Computed values

We ran rev-vdW-DF2 on C2 Ta1 Ti1 (Pmmn) (shear strain of +3% between the [001] and [100] directions) and found that its density of states within about 0.2 eV of the Fermi level is 0.298 states/eV per atom, its energy relative to the unstrained cell is 7.800 meV/atom and its shear stress is 7.808 GPa.

We ran revTPSS on Ga2 O7 Zn4 (P6₃/mmc) and found that its electron effective mass is 0.17 m_e.

When TiSiO4 (C2) is calculated with PBEsol, the transverse speed of sound in a polycrystal is 2.578 km/s and the elastic Debye temperature is 319.3 K.

When ScP (P63/mmc) (on the lattice of TiP) is calculated with PBEsol (remark: without LO-TO splitting), the highest zone-center phonon is 456 cm-1.

When In4 Ni2 Sc5 (Pbam) is calculated with PBE, the formation energy is -0.53 eV/atom.

When S5 Sn4 Zn1 (I4/mmm) is calculated with PBE, the volume is 25.2 Å³/atom.

When gamma′-Fe₃PdN ((001) biaxial strain, ε = +3%) is calculated with PBEsol (remark: doubtful), the energy relative to the unstrained cell is 22.32 meV/atom.

We ran PET-MAD-S 1.6 (machine-learned potential) on F1 S3 Sc1 Zn2 (P6̄m2) and found that its volume is 15.6 Å³/atom.

When CoCuSi2 (Pmc21) (+0.75% biaxial strain in the (001) plane) is calculated with PBEsol, the theoretical band gap is 0.00 eV.

When W3MoSi8 (C2/m) (-2.25% uniaxial strain along [100]) is calculated with PBEsol, the lattice constant a is 12.11 Å, the lattice constant b is 3.220 Å, the lattice constant c is 8.462 Å, the density is 9.164 g/cm³, the mean distance to the nearest neighbour is 2.576 Å and the shortest distance from W to its first shell of neighbours is 2.579 Å.

When Fe1 Sn8 Zn1 (C222) is calculated with PET-OMat-S (machine-learned potential) (remark: without LO-TO splitting), the highest zone-center phonon is 203 cm-1.

When Bi2 Ni3 Sn2 (C2/m) ((001) biaxial strain, ε = +3%) is calculated with r2SCAN, the longest distance from Sn to its first shell of neighbours is 2.788 Å and the strain normal to the (001) plane is -2.834 %.

When Al1 Cu4 In3 O8 (P2/m) (at 2 gigapascals) is calculated with SCAN (remark: doubtful), the hole mass (harmonic mean over directions) is 3.199 m_e.

We ran PBEsol on Hg1 Pb1 Se1 Te1 (R3m) (at 2 gigapascals) and found that its lattice constant a is 4.260 Å, its lattice constant c is 20.40 Å, its density is 9.546 g/cm³, its mean distance to the nearest neighbour is 2.930 Å and its mean distance from the Hg site to its 6 nearest neighbours is 2.927 Å.

When CsCl-type VFe is calculated with PBEsol, the density of states within about 0.2 eV of the Fermi level is 1.335 states/eV per atom, the mean Fermi velocity is 2.818 10⁵ m/s, the spin polarisation near the Fermi level is 62.36 % and the largest spin moment on one atom is 0.924 μB. As measured, VFe (Pm-3m) has an ordered moment of 0.9 μB (for Fe, ordered alloy, sublattice average, slight atomic disorder, neutron diffraction).

When rutile (TiO₂) is calculated with PET-OMat-S (machine-learned potential), the shear modulus (Hill average) is 111.0 GPa, the Young's modulus (Hill average) is 283.1 GPa, the elastic constant C11 is 263.3 GPa, the elastic constant C12 is 168.0 GPa, the elastic constant C13 is 151.2 GPa and the elastic constant C33 is 466.8 GPa. Experiment gives TiO2 (P42/mnm) a shear modulus of 111 GPa (rutile), a Young's modulus of 282 GPa (rutile, polycrystal, 298 K), a C11 of 269 GPa, a C12 of 177 GPa (rutile, 298 K), a C13 of 148 GPa (rutile) and a C33 of 484 GPa (single crystal, 300 K).

We ran PBEsol on Mn3NCl3 (Pm-3m) and found that its density of states within about 0.2 eV of the Fermi level is 0.334 states/eV per atom, its spin polarisation near the Fermi level is 2.31 % and its largest spin moment on one atom is 4.035 μB.

When Sn2PbSi5 (Cmm2) is calculated with PET-OMat-S (machine-learned potential), the lowest optical phonon at the zone centre (negative if imaginary) is 45.06 cm⁻¹.

When Ge1 Hf1 O4 (P6₃mc) is calculated with r2SCAN, the formation energy is -2.66 eV/atom.

We ran WC on C5 Nb1 Ta3 W1 (Imm2) and found that its theoretical band gap is 0.00 eV.

When Bi2 Eu5 P2 (Cmce) is calculated with PBE+U, the volume is 32.0 Å³/atom.

We ran LDA on ScInTe3 (P3m1) (remark: doubtful: the gap is so narrow that the bands may be inverted) and found that its electron effective mass is 0.43 m_e.

We ran r2SCAN on GdPtHgMg (F-43m) and found that its density of states within about 0.2 eV of the Fermi level is 0.550 states/eV per atom, its spin polarisation near the Fermi level is -1.03 % and its largest spin moment on one atom is 7.086 μB.

We ran PET-OMat-S+D3(BJ) (machine-learned potential) on Co1 Cu2 S4 Sn1 (Fmm2) ((001) biaxial strain, ε = -1%) and found that its energy relative to the unstrained cell is 0.991 meV/atom and its mean in-plane stress, positive in tension is -0.801 GPa.